First-principles data

According to PET-OMAD-S (machine-learned potential), Hg₂SeTe₃Zn₂ in Pm has an enthalpy of formation of -0.28 eV/atom.
According to rSCAN, B2 BrK has an enthalpy of formation of -2.00 eV/atom. Measurements on BrK (Fm-3m) find a formation enthalpy of -393.8 kJ/mol (single crystal, 298.15 K, solution calorimetry).
At the DFT-PBEsol level, GeBiSbSe4 in I-4m2 shows an enthalpy of formation of -0.20 eV/atom.
At the PBE+D3(BJ) level, WSnS2Se2 in Cm shows an enthalpy of formation of -0.31 eV/atom.
According to DFT-PBEsol, CuMg₅O₆ in Cmmm has an enthalpy of formation of -2.44 eV/atom.
According to DFT-r2SCAN, PbZnS2 in R-3m (remark: doubtful: it includes the strain energy of another functional's geometry) has an enthalpy of formation of -0.60 eV/atom.
At the MACE-MPA-0 (machine-learned potential) level, La2CuGa in P4/mmm shows an enthalpy of formation of -0.36 eV/atom.
At the DFT-PBEsol level, CsCl-type CuTi shows an enthalpy of formation of -0.05 eV/atom. In experiments on CuTi (P4/nmm), the formation enthalpy is -19.2 kJ/mol (powder, high-temperature calorimetry).
At the MACE-MPA-0 (machine-learned potential) level, CaO₆Sn₂Sr in P4/mmm shows an enthalpy of formation of -2.28 eV/atom.
At the DFT-PBE level, cubic HfO₃Pb in Pm-3m (initial space group: Pm-3m) shows an enthalpy of formation of -2.56 eV/atom.
At the PBE+U level, Ba₄F₁₄Ni₃ in P-62m shows an enthalpy of formation of -3.38 eV/atom.
According to DFT (LDA), C₂TaTi in R3m has an enthalpy of formation of -0.11 eV/atom.
According to optB88-vdW, Ta3NbS8 in Pmm2 (remark: doubtful: it includes the strain energy of another functional's geometry) has an enthalpy of formation of -1.29 eV/atom.
At the SCAN level, HfS₈Ti₂Zr in P2/m (remark: doubtful: it includes the strain energy of another functional's geometry) shows an enthalpy of formation of -1.64 eV/atom.
At the DFT-PBEsol level, K3Ca2SbO6 in Fddd shows an enthalpy of formation of -2.13 eV/atom.
According to DFT (LDA), NbWS3Se in P3m1 (remark: doubtful: it includes the strain energy of another functional's geometry) has an enthalpy of formation of -1.08 eV/atom.
According to DFT-PBEsol, MoRuSi in F-43m has an enthalpy of formation of -0.24 eV/atom.
At the DFT-PBE level, Pb2ZrHfO6 in P4/mmm shows an enthalpy of formation of -2.45 eV/atom.
According to MACE-MPA-0 (machine-learned potential), ErP2 in P6/mmm has an enthalpy of formation of -0.71 eV/atom.
At the DFT-PBEsol level, MnNi₆V in Pmm2 shows an enthalpy of formation of -0.16 eV/atom.
According to DFT (LDA), PbCdS2 in R3m has an enthalpy of formation of -0.47 eV/atom.
At the SCAN level, NiSi₂Ta in Pmm2 (remark: doubtful: it includes the strain energy of another functional's geometry) shows an enthalpy of formation of -0.26 eV/atom.
According to optB88-vdW, B₄SnZn in Pmmm has an enthalpy of formation of 0.50 eV/atom.
According to optB88-vdW, PtSe₄Sn in C2/m has an enthalpy of formation of -0.35 eV/atom.